Computed values

Calculations on AlB2-type ZrB2 in P6/mmm (+1% biaxial strain in the (10-10) plane) with MS1 yield a calculated band gap of 0.00 eV. Calculations on Mg4Se3O5 in R3, no. 146 with DFT (LDA) (remark: doubtful: it includes the strain energy of another functional's geometry) yield an energy of mixing ΔE_mix (reference states: MgO2 and MgSe2, both in space group Pa-3) of 89.41 meV per atom. With DFT-PBEsol, we obtain for Mo2Co in I4/mcm a bulk modulus K of 285 GPa. With DFT-PBEsol, we obtain for MgBa4Te5 in R-3m, no. 166 a bulk modulus K of 35 GPa. With WC, we obtain for NbHfSi2As2 in P4mm, no. 99 an electronic DOS in a window of about ±0.2 eV centered on the Fermi energy of 0.260 states/eV per atom. Calculations on Mn2HfS6 in P-3m1, no. 164 with rVV10 yield a magnetic moment per atom of 0.66 μB/atom. With rMGGAC, we obtain for Al2SrS2Se2 in Cccm, no. 66 an average electron effective mass of 0.74 mₑ. With GAM, we obtain for RbBe4As3 in P4/mmm a V/N of 18.4 Å3/atom. With rev-vdW-DF2, we obtain for PtS in P42/mmc (-1.5% uniaxial strain along [100]) (remark: without LO-TO splitting) a highest Γ-point phonon frequency of 461 cm-1. Calculations on MoSi5C6 in P3m1 with MACE-MPA-0 (machine-learned potential) yield a bulk modulus K of 201 GPa. With HSE03, we obtain for AlTaO4 in C2/c (remark: doubtful) a calculated direct band gap of 5.125 eV. Calculations on NiPdAg3 in P2/m, no. 10 with DFT (LDA) (remark: doubtful: it includes the strain energy of another functional's geometry) yield a formation enthalpy of 0.10 eV atom⁻¹. With r²SCAN-L, we obtain for SnZr2Al in I4/mmm, no. 139 a V/N of 20.6 Å3/atom. Calculations on Y3SiC in Pm-3m, no. 221 with WC yield an electronic DOS in a window of about ±0.2 eV centered on the Fermi energy of 0.410 states/eV per atom. Calculations on Mg2LaHgP3 in P63/mmc (+2.4% uniaxial strain along [11-20]) with CHGNet 0.3.0 (machine-learned potential) yield a V/N of 24.2 Å3/atom. With DFT (r2SCAN), we obtain for Cu3AsS4 in P-43m (+2% uniaxial strain along [110]) (remark: doubtful) a softest optical mode frequency at q = 0 (negative if unstable) of 77.08 cm-1. Calculations on ZnMnIn2F6 in Fm-3m, no. 225 ((110)-plane biaxial strain: +2%) with r²SCAN+rVV10 yield a V/N of 14.6 Å3/atom. With DFT (r2SCAN), we obtain for Zn4PdHf in P6/mmm, no. 191 a formation enthalpy of -0.34 eV atom⁻¹. Calculations on TaNa3S2Se2 in Fmm2, no. 42 with PET-OMAD-S (machine-learned potential) yield a bulk modulus K of 24 GPa. With DFT (LDA), we obtain for L12 AgPt3 in Pm-3m, no. 221 (+0.8% [001] uniaxial strain) (remark: doubtful) an electronic DOS in a window of about ±0.2 eV centered on the Fermi energy of 0.887 states/eV per atom. Calculations on GaTi3C in Pm-3m, no. 221 with PET-OMat-S (machine-learned potential) yield a Hill shear modulus of 85.74 GPa, a VRH-averaged elastic modulus E of 215.9 GPa, an elastic stiffness constant C11 of 293.7 GPa, an elastic stiffness constant C12 of 77.14 GPa, an elastic stiffness constant C44 of 73.30 GPa and a νH of 0.259. With CHGNet 0.3.0 (machine-learned potential), we obtain for BaCu3O4 in Cmmm (+4.5% uniaxial strain along [001]) (remark: without LO-TO splitting) a highest Γ-point phonon frequency of 503 cm-1. Calculations on SnPbS4 in P21/c with DFT (r2SCAN) (remark: doubtful: the gap is so narrow that the bands may be inverted) yield a hole effective mass (harmonic mean over directions) of 0.171 mₑ. With MACE-MPA-0 (machine-learned potential), we obtain for Sn3PdLa2 in Cm, no. 8 a formation enthalpy of -0.78 eV atom⁻¹. With DFT (r2SCAN), we obtain for B2NP in Pmn2_1, no. 31 a d_max from N to its first coordination shell of 1.722 Å. With DFT (r2SCAN), we obtain for IrRhAl2 in Cmme a V/N of 13.8 Å3/atom. Calculations on Al2CaS4 in I422, no. 97 with DFT-PBEsol (remark: without LO-TO splitting) yield a highest Γ-point phonon frequency of 510 cm-1. Calculations on HfGeAs in P4/nmm, no. 129 with DFT (r2SCAN) yield a V/N of 18.5 Å3/atom. With hybrid DFT (HSE06), we obtain for TiZnO3 in Cmc2_1, no. 36 (-1.5% [010] uniaxial strain) a calculated direct band gap of 4.160 eV. In experiments on unstrained TiZnO3 (R-3), the band gap is 3.1 eV. With hybrid DFT (HSE06), we obtain for Mg3N2 in P6_3/mmc, no. 194 ((0001) plane strained biaxially by -2.25%, remaining dimensions unchanged) a calculated band gap of 2.72 eV. Measurements on unstrained Mg3N2 (Ia-3) find a band gap of 2.8 eV. Calculations on Nb3SeO8 in C2/m, no. 12 with HSE06+D3(BJ) yield a formation enthalpy of -1.71 eV atom⁻¹. With SevenNet-0 (machine-learned potential), we obtain for ZrY2LaO in P4/mmm, no. 123 (remark: doubtful: it relaxed to a cell whose proportions differ from the given one's by over 8%) a bulk modulus K of 63 GPa.